First-principles data

crystal & space group & case & observed & theory & result \\
\hline
trigonal Hf$_{2}$N$_{2}$Se & P$\bar{3}$m1, #164 & - & - & DFT-HSE06 & calculated VBM–CBM gap 1.4 eV \\
GaAl5P3Sb3 & Pmm2 & - & - & DFT-r2SCAN & hole effective mass m$_{h}$* harmonically averaged over directions 0.267 m_e; G$_{VRH}$ 41.49 GPa; Young's modulus (Voigt–Reuss–Hill average) 103.8 GPa; Poisson's ratio from the Hill-averaged bulk and shear moduli 0.251; empirically predicted hardness H$_{V}$ 6.264 GPa \\
tetragonal ordered Hg$_{0.5}$Zn$_{0.5}$Se & I$\bar{4}$2d, #122 & - & - & DFT-PBEsol & calculated density 6.948 g/cm³; mean nearest-neighbour (NN) spacing 2.496 Å; cell length a 5.898 Å; c 11.65 Å; mean distance d$_{avg}$ of the 4 nearest atoms from the Hg site 2.651 Å \\
rhombohedral Cu$_{2}$LiSr & R$\bar{3}$m, #166 & - & - & DFT-r2SCAN & calculated density 4.338 g/cm³; mean nearest-neighbour (NN) spacing 2.639 Å; cell length a 4.293 Å; c 15.95 Å; mean distance d$_{avg}$ of the 6 nearest atoms from the Li site 2.507 Å \\
MgTe & F-43m & - & MgTe (P63mc): volume = 33.00 Å³/atom (diffraction) & DFT-PBEsol & volume 33 Å3/atom \\
tetragonal MgCa$_{2}$NSb & P4/mmm, #123 & - & - & DFT (LDA) & elastic tensor component C$_{44}$ 70.25 GPa; Poisson's ratio from the Hill-averaged bulk and shear moduli 0.182; polycrystalline P-wave velocity 6.127 km s⁻¹; polycrystalline shear wave velocity 3.819 km s⁻¹; θ$_{D}$^el 465.2 K \\
hexagonal BeNaP & P$\bar{6}$m2, #187 & - & - & PET-OMAD-S (machine-learned potential) & G$_{VRH}$ 36.43 GPa; Young's modulus (Voigt–Reuss–Hill average) 88.24 GPa; elastic tensor component C$_{11}$ 162.8 GPa; elastic tensor component C$_{12}$ 31.02 GPa; elastic tensor component C$_{13}$ 7.70 GPa; elastic tensor component C$_{33}$ 77.12 GPa \\
hexagonal SrRbCO$_{3}$F & P$\bar{6}$m2, #187 & (10$\bar{1}$0) in-plane biaxial strain of +1% & - & DFT-HSE06 & calculated VBM–CBM gap 5.9 eV \\
tetragonal PbCs$_{2}$Cl$_{2}$At$_{2}$ & I4/mmm, #139 & under 6 GPa pressure & - & PET-MAD-S 1.6 (machine-learned potential) & volume 36 Å3/atom \\
chalcopyrite CdGeAs$_{2}$ & - & - & - & DFT-PBEsol & frequency of the lowest Γ-point optical mode (negative values denote imaginary frequencies) 41.36 1/cm \\
Hg3S2Se & Imm2 & - & - & DFT (LDA) & volume 26 Å3/atom \\
α-cristobalite GeO$_{2}$ & - & - & GeO2 (phase not stated): formation enthalpy = -131.7 kcal/mol, or -1.904 eV/atom (298 K) & DFT (LDA) & enthalpy of formation -1.9 eV per atom \\